Calculated properties

Crystal; Symmetry; Case; measured; Theory; Remark; Result
SnS₂; R-3m, no. 166; Ca atom occupying a Sn lattice site (site 2 of 2), 1 in 12; undoped SnS2 (berndtite, P-3m1): band gap = 2.1 eV; r²SCAN; doubtful: the cell, or its vacuum, may be too small for this result; "calculated widest gap near the Fermi level 0.910 eV; calculated gap between filled and empty levels 0.288 eV"
orthorhombic LaGaO₃; -; -; band gap = 4.4 eV (orthorhombic perovskite); DSH; -; "calculated widest gap near the Fermi level 6.589 eV; calculated gap between filled and empty levels 6.589 eV"
LiH₃O₂; C2/m, no. 12; neutral O vacancy (4-fold site), 48-atom cell; -; RS-DDH; -; "calculated widest gap near the Fermi level 9.333 eV; calculated gap between filled and empty levels 9.333 eV"
YBiO₂F₂; P-4m2, no. 115; neutral interstitial O, 24-atom cell; -; PBE0-1/3; -; "calculated widest gap near the Fermi level 4.706 eV; calculated gap between filled and empty levels 4.706 eV"
WO₃; P-42₁m, no. 113; Ge atom occupying a W lattice site, 1 in 8; undoped WO3 (monoclinic, P21/c): band gap = 2.8 eV; r2SCAN+rVV10; doubtful; calculated widest gap near the Fermi level 0.793 eV
MgInAlTe₄; I-4, no. 82; Pb atom occupying an In lattice site, 1 in 5; -; HSE06; -; "calculated widest gap near the Fermi level 1.536 eV; calculated gap between filled and empty levels 0.000 eV"
half-Heusler ThRhSb; -; neutral Th vacancy, 24-atom cell; -; HSE06; -; "calculated widest gap near the Fermi level 0.796 eV; calculated gap between filled and empty levels 0.000 eV"
1T-SnSe₂; P-3m1, no. 164; -; band gap = 1.0 eV (1T layered hexagonal (trigonal), optical absorption); GW (G0W0 from r2SCAN); -; "calculated widest gap near the Fermi level 1.326 eV; calculated gap between filled and empty levels 1.326 eV"
K₃CuC₄N₄; R3c, no. 161; Si atom occupying a C lattice site (2-fold site), 1 in 8; -; r2SCAN50; -; "calculated widest gap near the Fermi level 7.503 eV; calculated gap between filled and empty levels 7.503 eV"
Fr₂PdSe₂; Immm, no. 71; neutral interstitial Pd, 40-atom cell; -; r2SCAN+rVV10; -; "calculated widest gap near the Fermi level 0.849 eV; calculated gap between filled and empty levels 0.849 eV"
BaLaCuS3; Pnma; -; -; HSEsol; -; "calculated widest gap near the Fermi level 1.853 eV; calculated gap between filled and empty levels 1.853 eV"
CdSe; Pmmn, no. 59; -; CdSe (hexagonal, P63mc): band gap = 1.7 eV; r2SCANh; -; "calculated widest gap near the Fermi level 1.664 eV; calculated gap between filled and empty levels 1.664 eV"
Mg₃Zn₃S₂Te₄; P1, no. 1; -; -; LC-ωPBE; -; "calculated widest gap near the Fermi level 6.992 eV; calculated gap between filled and empty levels 6.992 eV"
MgAl₂GeO₆; C2/c, no. 15; Au atom occupying a Mg lattice site, 1 in 4; -; TM; -; "calculated widest gap near the Fermi level 1.957 eV; calculated gap between filled and empty levels 0.519 eV"
Ge₂Si; P2₁, no. 4; neutral interstitial Li atom, 24-atom cell; -; mBEEF; -; "calculated widest gap near the Fermi level 0.209 eV; calculated gap between filled and empty levels 0.000 eV"
Ca₃SnF₂; Cmcm, no. 63; Cd atom occupying a Ca lattice site (4-fold site), 1 in 12; -; r2SCAN+D3(BJ); -; "calculated widest gap near the Fermi level 0.672 eV; calculated gap between filled and empty levels 0.672 eV"
NaSc7C6; P1; middle pair; -; HSE06; -; "calculated widest gap near the Fermi level 0.842 eV; calculated gap between filled and empty levels 0.000 eV"
wolframite InNbO₄; -; Sb atom occupying an In lattice site, 1 in 4; -; HSE06; -; "calculated widest gap near the Fermi level 2.618 eV; calculated gap between filled and empty levels 2.618 eV"
Si2GeSn; P3m1; -; -; HSE06; -; "calculated widest gap near the Fermi level 0.401 eV; calculated gap between filled and empty levels 0.401 eV"
low-temperature monoclinic BiPO₄; -; Ge atom occupying a P lattice site, 1 in 4; BiPO4 (P21/c): optical gap = 3.8 eV (from a Tauc plot for an indirect gap, at an unstated temperature, by diffuse reflectance, on a powder); SCAN; -; "calculated widest gap near the Fermi level 3.890 eV; calculated gap between filled and empty levels 0.000 eV"
RbB₂NbO₆; Pmn2₁, no. 31; Ta atom occupying a Nb lattice site, 1 in 4; -; HSE06; -; "calculated widest gap near the Fermi level 4.832 eV; calculated gap between filled and empty levels 4.832 eV"
PbCdSe2; R3m; -; -; rVV10; -; "calculated widest gap near the Fermi level 0.885 eV; calculated gap between filled and empty levels 0.885 eV"
Be2La2O5; C2/c; N substituting for O (site 3 of 4), 1 in 20; -; HSE06; -; "calculated widest gap near the Fermi level 3.164 eV; calculated gap between filled and empty levels 2.145 eV; net spin moment of the cell 1 μB; largest spin moment on one atom 0.556 μB"
Cd₃S₂Te; Fdd2, no. 43; -; -; HSE06; -; "calculated widest gap near the Fermi level 1.651 eV; calculated gap between filled and empty levels 1.651 eV"
Cs₃PS₃; R3m, no. 160; neutral Cs vacancy, 28-atom cell; -; PBEsol+D3; -; "calculated widest gap near the Fermi level 1.735 eV; calculated gap between filled and empty levels 0.389 eV"
cubic Y₂O₃; -; Ba atom occupying an Y lattice site (site 1 of 2), 1 in 16; undoped Y2O3 (Ia-3): band gap = 5.6 eV (approximate value); SOGGA; -; "calculated widest gap near the Fermi level 3.909 eV; calculated gap between filled and empty levels 0.000 eV"
elpasolite Cs₂NaBiCl₆; -; Br atom occupying a Cl lattice site, 1 in 18; undoped Cs2NaBiCl6 (Fm-3m): optical gap = 3.1 eV (powder, diffuse reflectance); r2SCAN+D4; -; "calculated widest gap near the Fermi level 4.124 eV; calculated gap between filled and empty levels 4.124 eV"
SrPbSn₂O₆; Imm2, no. 44; -; -; DD-r2SCANH; -; "calculated widest gap near the Fermi level 3.495 eV; calculated gap between filled and empty levels 3.495 eV"
Ga₄BAs₅; I-4, no. 82; Bi atom occupying an As lattice site (next to 4 Ga), 1 in 15; -; AM05; -; "calculated widest gap near the Fermi level 0.862 eV; calculated gap between filled and empty levels 0.862 eV"
BeCd₃O₄; Pmn2₁, no. 31; -; -; SCAN0; -; "calculated widest gap near the Fermi level 2.745 eV; calculated gap between filled and empty levels 2.745 eV"
YLuSc₂O₆; R3, no. 146; neutral Sc-on-Lu antisite, 40-atom cell; -; PBEsol; -; "calculated widest gap near the Fermi level 4.386 eV; calculated gap between filled and empty levels 4.386 eV"
MgHg2STe2; Cm; Cl substituting for Te (next to 3 Hg and 1 Mg), 1 in 12; -; HSE06; -; "calculated widest gap near the Fermi level 0.822 eV; calculated gap between filled and empty levels 0.000 eV"